Simulation summary

Ba2ZrHfO6 (space group P4/mmm); DFT-LDA; calculated band gap 3.24 eV
BeZn5S5Te (space group P3m1); TPSS; calculated band gap 1.22 eV
HfTi3O8 (space group C2/m), +2.25% shear strain between [100] and [010]; TPSS; calculated band gap 2.06 eV
GeSi4 (space group R3m), +3.38% shear strain between [11-20] and [1-100]; GFN1-xTB (tight binding) (remark: doubtful: the gap is so narrow that the bands may be crossed or inverted); calculated band gap 0.06 eV [observed: Si0.8Ge0.2 (alloy, amorphous): optical gap 1.62 eV (film, hydrogenated (a-Si1-xGex:H), glow discharge)]
cubic PbHfO3 (space group Pm-3m), starting from the Pm-3m structure; HSEsol; calculated band gap 3.44 eV [observed: PbHfO3 (perovskite, Pbam): band gap 3.4 eV (optical measurement)]
CdZn5S6 (space group P3m1), at p = 0.5 GPa; HSE06@PBE; calculated band gap 2.66 eV
ordered InP0.5As0.5 (space group P-4m2), (001) plane strained biaxially by +0.75%; GW (G0W0@PBE); calculated band gap 0.55 eV
rutile ZnF2 (space group P4_2/mnm), at p = 2.5 GPa; HSE06 hybrid DFT; calculated band gap 6.09 eV [observed: ZnF2 (P42/mnm) at ambient pressure: band gap 7.0 eV]
BaCaZr2O6 (space group Imm2), shear strain of +1.5% between the [001] and [010] directions; HSE06@PBE; calculated band gap 5.60 eV
BaCaTi2O6 (space group Amm2); DFT (PBEsol); calculated band gap 2.08 eV
InGa2AlO6 (space group R3); HSE06@PBE; calculated band gap 4.01 eV
TaV (space group Cmmm); vdW-DF-cx; calculated band gap 0.00 eV